Computed values

formula; symmetry; system; functional; remark; result; lab value
gallium aluminum antimonide (Ga2AlSb3); P3m1, no. 156; -; PBEsol; -; volume 29.3 Å³ per atom; -
ordered Hf0.8Zr0.2O2; C2/m, no. 12; -; SevenNet-l3i5 (machine-learned potential); -; "G_Hill 106.5 GPa; polycrystalline Young's modulus (Hill) 279.6 GPa; ν_VRH 0.312; longitudinal sound velocity vl (polycrystalline) 6.333 km s⁻¹; polycrystalline shear wave velocity 3.312 km s⁻¹; Debye temperature from elastic wave velocities 496.0 K"; -
ordered SnS1.25Se0.75; P3m1, no. 156; -; B3LYP; -; calculated bandgap energy 1.32 eV; SnS1.25Se0.75 (alloy, P-3m1): optical gap 1.71 eV (300 K, piezoreflectance)
ordered InSe0.75S0.25; P3m1, no. 156; P3m1 site ordering, fraction of unlike pairs = 17%; PBE+D3(BJ); -; "lattice parameter along the a axis 3.995 angstrom; lattice parameter c 16.44 angstrom; calculated density 5.323 g/cm^3; ⟨dNN⟩ 2.628 angstrom"; -
cubic perovskite KSnI3; Pm-3m; -; PBEsol; -; volume 45.7 Å³ per atom; -
Al2BN3; -; sheet, -1% biaxial strain in its plane; PBE+D3; -; VBM depth below vacuum 5.34 eV; -
cubic AlLaO3; Pm-3m, no. 221; +1% [110] uniaxial strain; r2SCAN+D3(BJ)-ATM+SOC; -; effective mass of electrons 0.55 m_0; -
ordered Zn0.5Hg0.5S0.5Se0.5; R3m, no. 160; -1% [11-20] uniaxial strain; MACE-MPA-0 (machine-learned potential); -; "elastic strain energy 0.416 meV atom⁻¹; uniaxial stress (tension positive) -0.527 GPa"; -
manganese cobalt boride (MnCoB8); P2/m, no. 10; +3% biaxial strain parallel to (001); SevenNet-l3i5 (machine-learned potential); -; "elastic strain energy 17.75 meV atom⁻¹; mean in-plane stress (negative in compression) 12.61 GPa"; -
Hf2N2O; I4/mmm, no. 139; -; r2SCAN; -; E_f -2.54 eV atom⁻¹; -
ordered In0.5Sc0.5N; P3m1, no. 156; -; r2SCAN; -; "hole conductivity effective mass (directional harmonic mean) 0.555 m_0; G_Hill 47.43 GPa; polycrystalline Young's modulus (Hill) 127.5 GPa; elastic stiffness constant C11 230.8 GPa; elastic stiffness constant C12 128.2 GPa"; -
CoIr3Si4; Pm; -; PBE; -; N(EF) 0.429 states/eV per atom; -
fluorite-type LaH2; Fm-3m, no. 225; -; PW91; -; "density of states within about 0.2 eV of the Fermi energy 0.321 states/eV per atom; mean magnitude of the group velocity on the Fermi surface 5.032 10⁵ m/s; isotropically averaged Drude plasma energy 3.931 eV; ⟨ρλ⟩ (orientational average) 16.76 10⁻¹⁶ Ω m²"; LaH2 (Fm-3m): plasma energy 3.88 eV (film, ellipsometry)
Pt10GaAlP2; Pmmm; -; WC; -; density of states within about 0.4 eV of the Fermi energy 0.203 states/eV per atom; -
ordered GaSb0.5As0.5; P3m1, no. 156; P3m1 site ordering, fraction of unlike pairs = 50%; PBEsol; -; volume 25.6 Å³ per atom; -
Zn7SSe6; Imm2; -; Stillinger-Weber (force field); -; "G_Hill 29.37 GPa; polycrystalline Young's modulus (Hill) 77.13 GPa; ν_VRH 0.313; longitudinal sound velocity vl (polycrystalline) 4.598 km s⁻¹; polycrystalline shear wave velocity 2.398 km s⁻¹; Debye temperature from elastic wave velocities 283.5 K"; -
Ga2AlP2As; P3m1, no. 156; -; MACE-MPA-0 (machine-learned potential); -; "elastic stiffness constant C44 35.56 GPa; ν_VRH 0.289; empirically predicted hardness HV 6.072 GPa; longitudinal sound velocity vl (polycrystalline) 5.924 km s⁻¹; polycrystalline shear wave velocity 3.225 km s⁻¹; Debye temperature from elastic wave velocities 383.9 K"; -
LaY2ScO6; R3; -; LDA; -; calculated bandgap energy 4.24 eV; -
ordered Na0.5Li0.5IO3; Pc, no. 7; -; PBEsol; -; hole conductivity effective mass (directional harmonic mean) 1.520 m_0; -
c-HfO2; -; -; r2SCAN+rVV10; -; volume 10.6 Å³ per atom; volume 11.15 Å³/atom (diffraction)
ordered Sr0.5Ba0.5TiO3; P4/mmm, no. 123; +1% biaxial strain parallel to (001); r2SCAN+D3(BJ); -; effective mass of electrons 0.63 m_0; -
ordered BiScSe0.5Te2.5; -; two-dimensional (2D) nanosheet; LDA; doubtful; VBM depth below vacuum 5.45 eV; -
LiBr; Fm-3m; on the lattice of LiCl; PBEsol; -; static relative permittivity 7.5; unstrained LiBr (NaCl type, Fm-3m): static permittivity 13.2 (infrared reflectivity oscillator fit)
scandium yttrium aluminum nitride (Sc2Y2AlN5); R3m, no. 160; -; PET-OMAD-S (machine-learned potential); -; volume 11.8 Å³ per atom; -
FeSi-type RuSi; -; -; GW (G0W0 from PBE); doubtful: the step to a band edge, which was taken from another method's bands, may not hold here; calculated minimum vertical band gap 0.423 eV; band gap 0.26 eV (electrical transport)
CdHg3S3Se; Amm2; -; Stillinger-Weber (force field); -; volume 25.7 Å³ per atom; -
zirconium molybdenum ruthenium silicide (Zr2MoRu3Si3); Amm2, no. 38; +1.5% biaxial strain parallel to (001); PET-OMAD-S (machine-learned potential); -; "elastic strain energy 6.455 meV atom⁻¹; mean in-plane stress (negative in compression) 4.719 GPa"; -
Pb3Hg3Sb2WO14; P321, no. 150; -; PBE; doubtful; hole conductivity effective mass (directional harmonic mean) 1.575 m_0; -
zinc-blende ZnS; F-43m, no. 216; -1% [111] uniaxial strain; PET-MAD-S 1.6 (machine-learned potential); -; lowest optical phonon frequency at Γ (imaginary shown as negative) 278.0 cm-1; -
Sc2InGaO6; P-3m1; -0.75% uniaxial strain along [0001]; r2SCAN; -; calculated minimum vertical band gap 2.508 eV; -
CaBe2Ge2-type LaNi2As2; -; -; r2SCAN; -; density of states within about 0.2 eV of the Fermi energy 0.422 states/eV per atom; -
Sr3CoFe2O6; P4/mmm; -; PET-OMat-S (machine-learned potential); -; "elastic stiffness constant C44 36.16 GPa; ν_VRH 0.259; longitudinal sound velocity vl (polycrystalline) 5.618 km s⁻¹; polycrystalline shear wave velocity 3.205 km s⁻¹; Debye temperature from elastic wave velocities 437.8 K"; -